Computed values

[PET-MAD-S 1.6 (machine-learned potential)] Au5Bi (R32), +1.6% uniaxial strain along [1-100], other dimensions held (remark: doubtful: it relaxed to a cell whose proportions differ from the given one's by over 8%): strain energy = 1.867 meV atom⁻¹, applied uniaxial stress (σ > 0 for tension) = 1.859 GPa
[GGA-PBEsol] HfGeSi4N8 (F-43m): static dielectric constant ε_0 = 14.2
[r2SCAN meta-GGA] CoRu3GeSi3 (Pm): density of electronic states g(E) within roughly 0.2 eV on either side of the Fermi level = 0.507 states/eV per atom, spin polarization near the Fermi level = -23.09 %, maximum local spin moment = 0.825 μB
[WC] InGaP2 (P-4m2): CBM effective mass = 0.07 m0 [measured: InGaP2 (alloy, F-43m): electron mass = 0.092 m_e (film, optically detected cyclotron resonance)]
[MACE-MPA-0 (machine-learned potential)] ordered Sn0.5Ge0.5O2 (P21/c, #14), (001)-plane biaxial strain: +1%: average volume per atom = 11.2 A^3/atom
[GGA-PBEsol] CsO (Immm, #71), (100)-plane biaxial strain: +1%: average volume per atom = 25.7 A^3/atom [measured: unstrained CsO (Immm): volume = 26.11 Å³/atom (diffraction)]
[GGA-PBE] Ti3Ca2BaO9 (Cmmm, #65) (remark: without LO-TO splitting): highest Γ-point phonon frequency = 799 cm⁻¹
[rSCAN] AlCu2Ag (R3m, #160) (remark: doubtful: it includes the strain energy of another functional's geometry): ΔE_f = -0.06 eV per atom